Computed values

When AlGaAsN (space group Pmm2) is calculated with PBE (remark: doubtful: it includes the strain energy of another functional's geometry), the mixing energy relative to Ga$_{2}$AsN and Al$_{2}$AsN in the P$\bar{4}$m2 structure is -6.310 meV per atom.
We ran PBE on a neutral O monovacancy in BeZn$_{3}$O$_{4}$ (space group I$\bar{4}$2m) (supercell size: 32 atoms, reference: pure elements) (remark: doubtful: it includes the strain energy of another functional's geometry) and found that its E$_{f}$ is 3.74 eV.
When a neutral Li interstitial in alpha-cristobalite-like CO2 (space group P41212) (24-atom cell) is calculated with PBEsol, the total magnetic moment per cell is 0.999 μB and the largest local spin magnetic moment μ$_{spin}$ is 0.242 μB.
We ran PET-OMAD-S+D3(BJ) (machine-learned potential) on Sb$_{2}$SeTe$_{2}$ (space group R3m) and found that its volume per atom is 27.8 Å^3/atom. In experiments on Sb2SeTe2 (R-3m), the volume is 30.32 Å³/atom (302 K, diffraction).
We ran PBEsol on the (11-20) surface of CoAl (space group R-3m) (4.1 Å film) and found that its work function Φ is 4.16 eV.
We ran PBEsol+D3 on a (11$\bar{2}$0)-oriented surface of MgGeN$_{2}$ (magnesium germanium nitride) (space group P3m1) (11.2 Å thick film) and found that its electron affinity χ is 3.95 eV.
We ran PBEsol on fcc platinum and found that its DOS near E$_{F}$ (about ±0.4 eV) is 1.493 states/eV per atom, its direction-averaged Drude plasma frequency is 8.945 eV and its mean ρ$_{0}$ × λ over crystal directions is 3.415 10⁻¹⁶ Ω m². Experimentally, it has a plasma energy of 5.1 eV.
We ran PBEsol on HfZrNbN$_{3}$(010) (space group Imm2) (4.5 Å thick film) (remark: doubtful) and found that its DOS near E$_{F}$ (about ±0.2 eV) is 0.478 states/eV per atom.
We ran PBE on R-niobia and found that its shortest interatomic distance is 1.758 Å.
We ran PBE+D3(BJ) on AgGaSeTe(11$\bar{2}$0) (space group P3m1) (5.8 Å thick film) and found that its E$_{vac}$ − E$_{VBM}$ is 5.30 eV.
When Ga substituting for Sn in La2SnS5 (space group Pbam) (1 in 4) is calculated with PBE, the ΔE$_{sub}$ is 0.36 eV.
When a S-on-C substitution (site 2 of 2) in Si$_{4}$CGe$_{3}$ (space group Pm) (substitution level 1/4) is calculated with PBEsol (remark: doubtful: it includes the strain energy of another functional's geometry), the ΔE$_{sub}$ is -1.49 eV.